HSE12 predicts that the (100) surface of NbW8 (I4/mmm) (14.3 Å film) has a computed band gap of 0.00 eV.
r²SCAN+D3(BJ) gives the (001) surface of MoRu6Al5 (Immm) (12.7 Å film) a computed band gap of 0.00 eV.
TASK gives Ir2Rh(001) surface (I41/amd) (22.9 Å slab) a computed band gap of 0.00 eV.
HSE06+D3 gives InClBr2 (C2) a computed band gap of 4.01 eV.
r2SCAN predicts that Ba4Cu4P2SbAs (Imm2) has a computed band gap of 0.00 eV.
HISS+SOC gives CdTe(010) surface (Pbca) (9.2 Å slab) a computed band gap of 2.43 eV. Experimentally, bulk CdTe (F-43m) has a band gap of 1.4 eV (298 K, direct).
HSE06 gives the (11-20) surface of LiBa2AgP2 (P-6m2) (8.9 Å film) a computed band gap of 1.29 eV.
HISS gives Sr3Au4Al2 (C2/m) a computed band gap of 0.00 eV.
HISS predicts that Sc4FeCo3(100) surface (I4/mmm) (4.3 Å slab) has a computed band gap of 0.00 eV.
HSE06 predicts that Co5Ga4Ge (P4/mmm) has a computed band gap of 0.00 eV.
HSE12s predicts that W2Mo3S2Se8 (Cm) has a computed band gap of 1.32 eV.
HSE06 gives ordered Sc2In0.5Ga0.5 (Amm2) a computed band gap of 0.00 eV.
r²SCAN+SOC gives Heusler ScPd2Al(110) surface (Fm-3m) (11.1 Å slab) a computed band gap of 0.00 eV.
PBEsol gives a thin (11-20)-oriented layer of Ca2LaAg2Ge2 (thickness t ≈ 11 Å (ordered-cell indices)) a computed band gap of 0.00 eV.
LDA predicts that Ca4SnP(101) surface (P4/mmm) (16.4 Å slab) has a computed band gap of 0.00 eV.
HSE12s gives Au5Al(10-10) surface (P-62m) (4.3 Å slab) a computed band gap of 0.00 eV.
PBEsol predicts that FePtCu2(110) surface (P4mm) (5.7 Å slab) has a computed band gap of 0.00 eV.
HSE06 gives MnCo4(100) surface (I4/m) (8.2 Å slab) a computed band gap of 0.00 eV.
optPBE-vdW gives Mg2LaZn2Sn2 (R-3m) a computed band gap of 0.00 eV.
r2SCAN predicts that a (001) film of CsHg2GaSe4 (about 9 Å thick (on the ordered crystal's own axes), with Cd for the outermost Hg) has a computed band gap of 2.06 eV.
HSEsol+SOC gives Sr2BeP2 (Cmc21) (remark: doubtful) a computed band gap of 0.25 eV.
HSE03+SOC gives a thin (11-20)-oriented layer of CaNiSi2 (approximately 8 Å thick, indexed in the ordered unit cell, with La on the outermost Ca sites) a computed band gap of 0.00 eV.
mBEEF gives Y3Pd(100) surface (Pnma) (3.5 Å slab) a computed band gap of 0.00 eV. As measured, bulk Y3Pd (Pnma) has a band gap of 0 eV (metallic, no gap).
HSE06 predicts that a (100) film of TaWAu (about 8 Å thick, with Ag for the outermost Au) has a computed band gap of 0.00 eV.